First-principles data

Task: estimate the HSE06 hybrid DFT result for trigonal Nb3I8 (triniobium octaiodide) (#156).
Answer: theoretical minimum direct band gap 0.98 eV

Task: estimate the HSE06 hybrid DFT result for La3BiS6 (R-3).
Answer: theoretical minimum direct band gap 3.21 eV and theoretical E_g^SOC 2.33 eV

Task: estimate the HSE06 hybrid DFT result for Y2O2Se (P-3m1).
Answer: theoretical minimum direct band gap 3.43 eV and theoretical E_g^SOC 3.05 eV

Q: What does r2SCAN meta-GGA give for tetragonal Ti2HgCaO6 (#121)?
A: The theoretical minimum direct band gap is 2.01 eV.

Task: estimate the HSE06 hybrid DFT result for orthorhombic Be2PN3 (#44).
Answer: theoretical minimum direct band gap 4.08 eV, density 3.27 g/cm^3 and formation energy with respect to competing phases 18 meV atom⁻¹

Q: What does HSE06 hybrid DFT give for K6NaGeVO8 (P-1)?
A: The theoretical minimum direct band gap is 4.81 eV, the density is 2.79 g/cm^3 and the formation energy with respect to competing phases is 19 meV atom⁻¹.

Task: estimate the HSE06 hybrid DFT result for BeSiN2 (Pmc21).
Answer: theoretical minimum direct band gap 7.02 eV, density 3.28 g/cm^3 and formation energy with respect to competing phases -137 meV atom⁻¹
Measurements on BeSiN2 (wurtzite, P63mc) find a density of 3.24 g/cm³ (X-ray density).

Q: What does HSE06 hybrid DFT give for monoclinic lanthanum orthoniobate?
A: The theoretical minimum direct band gap is 5.42 eV.
Measurements on LaNbO4 (C2/c) find a band gap of 4.35 eV (monoclinic fergusonite, powder, UV-vis diffuse reflectance).

Task: estimate the r2SCAN+U result for tetragonal VNb2O6 (#136).
Answer: theoretical minimum direct band gap 0.35 eV

Task: estimate the HSE06 hybrid DFT result for B-type thulia (remark: 4f levels left out).
Answer: theoretical minimum direct band gap 5.94 eV and theoretical E_g^SOC 5.74 eV
Measurements on Tm2O3 (Ia-3) find a band gap of 5.4 eV and a band gap of 5.4 eV (optical edge).

Task: estimate the HSE06 hybrid DFT result for rhombohedral Mg4CaO5 (#166).
Answer: theoretical minimum direct band gap 6.18 eV

Task: estimate the HSE06 hybrid DFT result for cubic Cs2Ge2O3Se2 (#215).
Answer: theoretical minimum direct band gap 3.53 eV, theoretical E_g^SOC 3.45 eV, density 3.43 g/cm^3 and formation energy with respect to competing phases -14 meV atom⁻¹